Task: estimate the HISS result for titanium substituting for lanthanum (TiLa) in KLaS2 (space group R-3m) (1 in 7).
Answer: computed widest gap near the Fermi level 3.440 eV, computed gap between filled and empty levels 3.440 eV, net spin moment of the cell 1 μB and largest spin moment on one atom 0.935 μB
Measurements on KLaS2 (R-3m) find an optical gap of 3.82 eV (at room temperature, from the photoluminescence excitation spectrum, on a lightly Eu-doped single crystal).

Task: estimate the DFT (r2SCAN) result for Li2SrSnSe4 (space group I-42m).
Answer: computed widest gap near the Fermi level 2.090 eV and computed gap between filled and empty levels 2.090 eV

Q: What does PBEsol+D3(BJ) give for NaBa4CuC2O10 (space group I-42m) (remark: doubtful)?
A: The computed widest gap near the Fermi level is 1.695 eV.

Task: estimate the r2SCAN+rVV10 result for Mn substituting for Zn in Cd3ZnS3Te (space group P3m1) (1 in 4).
Answer: computed widest gap near the Fermi level 0.228 eV and computed gap between filled and empty levels 0.228 eV

Q: What does DD-PBE0 give for calcium titanate-type MgAl2O4?
A: The computed widest gap near the Fermi level is 8.655 eV and the computed gap between filled and empty levels is 8.655 eV.

Q: What does r2SCAN+D3(BJ)-ATM give for tin substituting for tellurium (SnTe) in AgGaTe2 (space group I-42d) (1 in 16) (remark: doubtful)?
A: The computed widest gap near the Fermi level is 0.232 eV.
Experimentally, undoped AgGaTe2 (chalcopyrite, I-42d) has a band gap of 1.31 eV (300 K, direct).

Q: What does DFT (r2SCAN) give for Ni substituting for Mg (site 1 of 2) in Mg2CoWO6 (space group R3) (1 in 8)?
A: The computed widest gap near the Fermi level is 1.414 eV and the computed gap between filled and empty levels is 1.414 eV.

Q: What does hybrid DFT (HSE06) give for Ba2FeNbO6 (space group Fm-3m) (remark: not the ground state)?
A: The computed widest gap near the Fermi level is 2.661 eV, the computed gap between filled and empty levels is 2.661 eV and the largest spin moment on one atom is 4.232 μB.

Task: estimate the sX-LDA result for platinum substituting for lithium (PtLi) in ferroelectric LiNbO3 (1 in 14) (remark: doubtful).
Answer: computed widest gap near the Fermi level 1.340 eV
Experimentally, undoped LiNbO3 (R3c) has a band gap of 3.97 eV (optical absorption edge).

Task: estimate the r2SCAN+D3(BJ) result for lithium substituting for silicon (LiSi) in orthorhombic SiS2 (1 in 12).
Answer: computed widest gap near the Fermi level 2.044 eV and computed gap between filled and empty levels 0.599 eV

Task: estimate the hybrid DFT (HSE06) result for antimony substituting for manganese (SbMn) in ScMnF5 (space group C2/c) (1 in 4).
Answer: computed widest gap near the Fermi level 2.063 eV, computed gap between filled and empty levels 2.063 eV, net spin moment of the cell 16 μB and largest spin moment on one atom 4.402 μB

Q: What does DFT (PBEsol) give for Te substituting for I in a sheet of InPbClI2 (8.33% Te)?
A: The computed widest gap near the Fermi level is 1.082 eV and the computed gap between filled and empty levels is 0.000 eV.

Task: estimate the r2SCAN+rVV10 result for Na2TaBiO6 (space group R3).
Answer: computed widest gap near the Fermi level 1.859 eV and computed gap between filled and empty levels 1.859 eV

Q: What does DFT (r2SCAN) give for a neutral silver antisite on the iodine site (AgI) in Ba2AgO6I (space group R-3) (40-atom cell) (remark: doubtful)?
A: The computed widest gap near the Fermi level is 0.257 eV.

Task: estimate the HSE12 result for sulfur substituting for oxygen (SO) (next to 1 P) in serrabrancaite (H2MnPO5) (1 in 20) (remark: not the ground state).
Answer: computed widest gap near the Fermi level 2.890 eV, computed gap between filled and empty levels 2.890 eV, net spin moment of the cell 16 μB and largest spin moment on one atom 3.611 μB

Task: estimate the DFT (PBEsol) result for PbB2ZrO6 (space group R-3).
Answer: computed widest gap near the Fermi level 3.932 eV and computed gap between filled and empty levels 3.932 eV

Task: estimate the DFT (r2SCAN) result for RuOsTe4 (space group P2/m).
Answer: computed widest gap near the Fermi level 0.622 eV and computed gap between filled and empty levels 0.622 eV

Q: What does DFT (PBEsol) give for bismuth substituting for tellurium (BiTe) (site 2 of 3) in Ge7SSe3Te3 (space group Cm) (1 in 12) (remark: doubtful: it relaxed to a cell whose proportions differ from the given one's by over 8%)?
A: The computed widest gap near the Fermi level is 0.283 eV and the computed gap between filled and empty levels is 0.000 eV.

Q: What does TM give for a neutral gallium vacancy (VGa) (site 5 of 5) in Ga7AlP6As2 (space group Cmm2) (32-atom cell)?
A: The computed widest gap near the Fermi level is 1.193 eV and the computed gap between filled and empty levels is 0.000 eV.

Q: What does hybrid DFT (HSE06) give for a neutral polonium vacancy (VPo) in a sheet of RhPoBr (36-atom cell)?
A: The computed widest gap near the Fermi level is 1.397 eV and the computed gap between filled and empty levels is 1.397 eV.

Q: What does AM05 give for neutral oxygen in an interstitial position (O_i) in CdZnSnSe4 (space group I-4) (35-atom cell)?
A: The computed widest gap near the Fermi level is 0.930 eV and the computed gap between filled and empty levels is 0.930 eV.

Task: estimate the DD-PBE0 result for a neutral cadmium vacancy (VCd) (5-fold site) in CdZnGeO4 (space group Cm) (28-atom cell) (remark: doubtful: the result may owe much to the strain of another method's geometry).
Answer: computed widest gap near the Fermi level 1.564 eV and computed gap between filled and empty levels 0.703 eV

Task: estimate the hybrid DFT (HSE06) result for MgHg4Se5 (space group F222).
Answer: computed widest gap near the Fermi level 0.391 eV and computed gap between filled and empty levels 0.391 eV

Q: What does HISS give for a neutral indium vacancy (VIn) in InGaAl4Sb6 (space group Pm) (48-atom cell)?
A: The computed widest gap near the Fermi level is 0.944 eV, the net spin moment of the cell is 1 μB and the largest spin moment on one atom is 0.232 μB.